DFT results

Formula, Space group, Case, Method, Remark, Result, observed
Cs4HgP2, R-3m, "(11-20) surface, 6.1 Å film", HSE06, -, surface energy γ 0.15 J/m^2, -
trigonal ordered ZnSe₀.₃₇₅Te₀.₆₂₅, "P3m1, trigonal", "P on the Te site (site 5 of 5), substitution level 1/15", r2SCAN+rVV10, doubtful: it includes the strain energy of another functional's geometry, ΔE_sub 1.05 eV, -
(001)-oriented monoclinic intermetallic Pt₈PdAl₂ surface, "C2/m, monoclinic", 11.9 Å thick layer, r2SCAN, -, vacuum work function 4.96 eV, -
hexagonal chromium tin oxide (CrSnO₂), "P6₃/mmc, hexagonal", "Sb on the Sn site, substitution level 1/8", HSE12s, -, total spin magnetic moment of the cell 23.7 μ_B; max. atomic spin moment ms 2.694 μ_B, -
(112̄0)-oriented hexagonal intermetallic NbCu₂ surface, "P6/mmm, hexagonal", 6.4 Å thick layer, HSE12s+SOC, -, vacuum work function 4.70 eV, -
tetragonal intermetallic Hf₅MnFe₄, "P4/mmm, tetragonal", -, r2SCAN+rVV10, -, calculated band gap 0.00 eV, -
intermetallic IrNi₄, -, "(100)-oriented film, approx. thickness: 8 Å, orientation: {310} (parent cubic basis)", PBEsol, -, net magnetization 0.59 μB per atom, -
(112̄0)-oriented rhombohedral intermetallic MgLaPt₄Al₂ surface, "R3̄m, rhombohedral", 8.6 Å thick layer, HSE06, -, calculated band gap 0.00 eV, -
Ga2AlAs3, I-4m2, -, PBEsol, -, maximum phonon frequency at Γ (simulation cell) 372.7 cm-1, -
orthorhombic barium gold gallium antimonide (Ba₂Au₄Ga₃Sb), "C222, orthorhombic", "Ca on the Ba site, substitution level 1/6", r2SCAN, -, ΔE_sub 0.45 eV, -
(001)-oriented B19 IrW surface, "Pmma, orthorhombic", 4.8 Å thick layer, LDA, -, electronic density of states near the Fermi level (within about 0.2 eV) 0.957 states/eV per atom, -
tetragonal mercury tin arsenide (HgSnAs₂), "I4̄2d, tetragonal", "neutral As-on-Hg antisite, 32-atom supercell, elemental reference states", PET-MAD-S 1.6 (machine-learned potential), -, E_form 1.15 eV, -
triclinic Y₆Si₂SbTe₃, "P1̄, triclinic", -, BEEF-vdW, -, electronic density of states near the Fermi level (within about 0.4 eV) 0.255 states/eV per atom, -
tetragonal lanthanum silver silicide (LaAg₂Si₂), "I4/mmm, tetragonal", -, SCAN+rVV10, -, electronic density of states near the Fermi level (within about 0.2 eV) 0.241 states/eV per atom, -
ScZr4N, P-1, "neutral Zr interstitial, 36-atom cell", PBEsol, -, electronic density of states near the Fermi level (within about 0.4 eV) 0.958 states/eV per atom, -
orthorhombic intermetallic NbW₂Mo₃, "Cmmm, orthorhombic", -, TM, -, electronic density of states near the Fermi level (within about 0.4 eV) 0.474 states/eV per atom, -
cubic silver sulfide (AgS₂), "Pa3̄, cubic", "(001) slab, 15.3 Å thick layer", BEEF-vdW, -, vacuum work function 5.46 eV, -
tetragonal magnesium mercury zinc selenide (Mg₂HgZnSe₄), "I4̄2m, tetragonal", -, PBEsol, -, unit-cell parameter a 5.931 Å; lattice parameter c 11.70 Å; density 5.088 g/cm^3; average nearest-neighbor distance 2.502 Å; separation of the closest pair of atoms 2.444 Å, -
tetragonal scandium ruthenium nickel silicide (ScRuNiSi₂), "I4̄m2, tetragonal", -, SevenNet-0 (machine-learned potential), -, K0 149 GPa, -
tetragonal manganese iron hafnium silicide (MnFeHfSi₂), "I4̄m2, tetragonal", "neutral Hf-on-Fe antisite, 25-atom host supercell", r2SCAN, -, electronic density of states near the Fermi level (within about 0.4 eV) 0.396 states/eV per atom; spin polarization around the Fermi energy -1.13 %; total spin magnetic moment of the cell 19.99 μ_B; max. atomic spin moment ms 2.717 μ_B, -
orthorhombic intermetallic WPt₃, "Pmmn, orthorhombic", "neutral Pt vacancy (site 2 of 2), 32-atom host supercell", r2SCAN, -, average outward breathing displacement of the defect's nearest neighbours -0.064 Å; largest host-atom relaxation distance 0.128 Å, -
(112̄0)-oriented 1T-palladium diselenide surface, "P3̄m1, trigonal", 7.5 Å thick layer, rMGGAC, -, vacuum work function 4.80 eV, "PdSe2 (puckered pentagonal layered, Pbca): work function = 4.88 eV (film, 20 layers, Kelvin probe force microscopy)"
monoclinic In₂Ag₂STe₂Se, "C2, monoclinic", -, rSCAN, doubtful: it includes the strain energy of another functional's geometry, enthalpy of formation -0.44 eV per atom, -
Zr2Nb2Pd, I4/mmm, "(101) surface, 6.5 Å film", BEEF-vdW, -, calculated band gap 0.00 eV, -